compound, symmetry, system, method, calculated band gap [eV], observed
Ga₂Al₂N₃As, Cmm2, lattice parameters set to Ga₂Al₂N₃P values, HSE06, 0.31, -
α-Al₄SiC₄, -, +2% axial strain in the [1-100] direction, HSE06, 1.77, "unstrained Al4SiC4 (hexagonal, P63mc): band gap = 2.4 eV (single crystal, UV-Vis-NIR transmittance)"
CeSnO4, P4/mmm, 1 + 1 superlattice, HSE06, 2.07, -
Ir₃Ru, Pm-3m, -, N12, 0.00, -